First-principles data

At the optB88-vdW level, orthorhombic LiUFe4As4 in Cmmm shows a net spin moment of 0.00 μB/atom. At the r2SCAN meta-GGA level, BaCuAg2In in I4mm (+3% uniaxial strain along [001], other dimensions held) shows a density of states within about 0.2 eV of the Fermi energy of 0.504 states/eV per atom, an elastic strain energy of 4.400 meV/atom and a uniaxial tensile stress (negative in compression) of 1.903 GPa. According to r2SCAN-L, rhombohedral HgZn5S4Te2 in R3 has a ΔEf of -0.66 eV per atom. At the HSE06 hybrid DFT level, Zr8Ir5RhCo2 in Cm shows a density of states within about 0.4 eV of the Fermi energy of 0.454 states/eV per atom. At the r2SCAN meta-GGA level, tetragonal Ca2HfO4 in I4/mmm (under 15 GPa pressure) shows a G_VRH of 93.11 GPa, a Hill Young's modulus EH of 242.5 GPa, an elastic tensor component C11 of 433.4 GPa, an elastic tensor component C12 of 76.06 GPa and an elastic tensor component C13 of 114.8 GPa. At the PBEsol+SOC level, tetragonal MnTe in I-4m2 shows a calculated band-gap energy of 1.12 eV. When MnTe (NiAs type, P63/mmc) is measured, the band gap is 1.3 eV (bulk crystal). At the r2SCAN meta-GGA level, rhombohedral Y3Sc3Al2N8 in R3m shows a mean atomic volume of 11.8 Å³ per atom. At the PET-MAD-S 1.6 (machine-learned potential) level, tetragonal LiCu2AgZrSe4 in P-42m (under +1.5% shear between [001] and [100]) shows an elastic strain energy of 0.154 meV/atom and a shear stress of 0.182 GPa. According to r2SCAN+D3(BJ), CH3Cl3Sn in Pnma (at 1 GPa) has a mean atomic volume of 17.7 Å³ per atom. In the lab, CH3Cl3Sn (Pnma) at ambient pressure shows a volume of 20.38 Å³/atom (293 K, diffraction). At the PET-OMAD-S (machine-learned potential) level, monoclinic Zr10PdPt in C2/m shows a mean atomic volume of 20.6 Å³ per atom. According to r2SCAN meta-GGA, VMoFe2As4 in Pm has a density of states within about 0.2 eV of the Fermi energy of 0.456 states/eV per atom, a spin polarization near the Fermi level of -15.74 % and a largest on-site spin moment of 2.575 Bohr magnetons. According to optPBE-vdW, orthorhombic InAlPSb in P222_1 has a mean atomic volume of 28.2 Å³ per atom.